Computed values

Calculations on the (100) surface of Ba(AsF6)(BF4) (space group Pnma) (ending in 3 F over F, As and 3 F, from the bulk band edges) with HSE06 yield an EA of 4.12 eV.

Calculations on rhombohedral BiIn₅(101̄1) (space group R32, rhombohedral) (In termination above In and In) with r²SCAN yield a WF of 3.93 eV.

With r2SCAN with HSE06 band edges, we obtain for Er on Mg's site in MgTi2O2(PO4)2 (space group P21/c) (remark: further charges may be stable; 4f levels left out) an E(+/0) - E_VBM of 3.90 eV and a donor ionization energy (+/0) of 1.16 eV.

With r2SCAN with HSE06 band edges, we obtain for substitutional nitrogen on the oxygen site in monoclinic W₂BaTeO₉ (space group P2₁, monoclinic) (Wyckoff position 2a (0.21, 0.68, 0.06)) an unpaired-electron count n_unp at a net charge of +3 of 0.00, an unpaired-electron count n_unp at a net charge of +1 of 0.00, an unpaired-electron count n_unp at a net charge of 0 of 1 and an unpaired-electron count n_unp at a net charge of -1 of 0.00.

With r²SCAN, we obtain for monoclinic Hg₂AsO₄F (space group C2/c, monoclinic) a cell volume per atom of 15.4 Å³ per atom.

Calculations on orthorhombic Sn₂Al₂Sr₃(001) (space group Immm, orthorhombic) (Sr termination above Sn) with r²SCAN yield an average surface stress (fxx + fyy)/2 (positive in tension) of 0.6 N/m.

Calculations on sphalerite ZnTe with r2SCAN+rVV10 yield a cell volume per atom of 28.1 Å³ per atom. As measured, ZnTe (F-43m) has a volume of 28.08 Å³/atom (diffraction).

With HSE06, we obtain for orthorhombic SnGa₂O₄(010) (space group Ama2, orthorhombic) (Sn termination above 2 O, from the bulk band edges) a valence band maximum below the vacuum level of 6.25 eV.

Calculations on antisite germanium on the selenium sublattice in layered monoclinic GeSe₂ (at (0.17, 0.02, 0.19) on a 4e lattice site) with r2SCAN+rVV10 with HSE06 band edges yield a 300 K emission peak width (FWHM) for capture of a CBM electron by the +2 charge state of 0.45 eV.

With r²SCAN, we obtain for Mn in dilute solid solution in hexagonal Al₅Co₂ (space group P6₃/mmc, hexagonal) (remark: it replaces Co; with a chemical potential of -1.24 eV for the replaced atom) an E_sol relative to the pure solute element of -0.34 eV.

Calculations on monoclinic In₂GeSe₄(110) (space group C2/m, monoclinic) (a half-occupied layer of Ge termination above Se, from the bulk band edges) with HSE06 yield an EA of 4.57 eV.

With r²SCAN, we obtain for tetragonal Sn₂TiO₄(110) (space group P4₂/mbc, tetragonal) (Sn termination above O) a surface energy per unit area of 0.29 J/m².

With DD-RSH-CAM, we obtain for interstitial H in delafossite CuAlO2 (space group R-3m) an E(+/0) - E_VBM of 0.78 eV, a donor ionization energy (+/0) of 3.56 eV, an acceptor ionization energy (0/-) of 3.19 eV and an E_CBM - E(0/-) of 1.14 eV.

With r2SCAN+rVV10 with HSE06 band edges, we obtain for a missing potassium atom in triclinic SnAu₂K₂S₄ (space group P1̄, triclinic) (2i position, fractional coordinates 0.03, 0.26, 0.08) (remark: further charges may be stable) an unpaired-electron count n_unp at a net charge of 0 of 1 and an unpaired-electron count n_unp at a net charge of -1 of 0.00.

With r²SCAN, we obtain for the (111) surface plane of podlesnoite (BaCa₂C₂O₆F₂) (O termination above O and CaC) an occupied surface-state energy referenced to the valence band top of 0.37 eV and an average surface stress (fxx + fyy)/2 (positive in tension) of 0.3 N/m.

Calculations on substitutional chlorine on the sulfur site in olivine-type Ca₂SiS₄ (Wyckoff position 8d at (0.17, 0.54, 0.27)) with r2SCAN with HSE06 band edges yield a luminescence band width at 300 K for capture of a hole by the defect with charge 0 of 0.65 eV.